First-principles data

Formula & Symmetry & Case & Theory & Remark & Result & experiment \\
\hline
iron oxychloride (FeOCl) & - & 2D sheet & GGA-PBEsol & not the ground state & density of states within about 0.2 eV of the Fermi energy 1.010 states/eV per atom; DOS spin polarization near EF -46.33 %; maximum local spin moment 3.310 μB & - \\
C4H6O2 & P21/c & - & rVV10 & - & atomic volume 8.4 Å3/atom & volume 8.96 Å³/atom (180 K, diffraction) \\